How well do first-principles methods describe orthorhombic ErFeO3?

Volume: experiment: 11.15 Å³/atom (diffraction) | calculated: HSE06+D3 10.79 Å³/atom; DFT (r2SCAN) 10.98 Å³/atom; PBE+D3 11.03 Å³/atom; DFT (PBEsol) 10.75 Å³/atom; hybrid DFT (HSE06) 11.01 Å³/atom; DFT-LDA 9.6 Å³/atom; r2SCAN+rVV10 10.88 Å³/atom; r2SCAN+D3 10.89 Å³/atom; PBE0 11.01 Å³/atom; r2SCAN0 10.87 Å³/atom; B3LYP 11.33 Å³/atom; r2SCAN+D4 10.91 Å³/atom; DFT (PBE) 11.23 Å³/atom; PBE+U 11.35 Å³/atom
Formation energy: experiment: -1397 kJ/mol, or -2.896 eV/atom (formation enthalpy, compiled experimental thermochemistry) | calculated: DFT-LDA -2.787 eV/atom; PBE+D3 -2.508 eV/atom; HSE06+D3 -2.857 eV/atom; DFT (r2SCAN) -2.856 eV/atom; DFT (PBE) -2.437 eV/atom; hybrid DFT (HSE06) -2.79 eV/atom; DFT (PBEsol) -2.517 eV/atom; r2SCAN+D3 -2.89 eV/atom; PBE+U -2.908 eV/atom; r2SCANh -2.95 eV/atom; revPBE -2.292 eV/atom; B3LYP -2.87 eV/atom; r2SCAN0 -3.091 eV/atom; PBE0 -2.808 eV/atom
Density: experiment: 8.08 g/cm³ (orthorhombic perovskite); 8.069 g/cm³ (single crystal, X-ray density, X-ray diffraction) | calculated: DFT (r2SCAN) 8.2 g/cm³; r2SCAN+U 8.14 g/cm³
Highest zone-center phonon (calculated without LO-TO splitting): experiment: 643 cm⁻¹ (single crystal, 295 K, Raman) | calculated: r2SCAN+U 654 cm⁻¹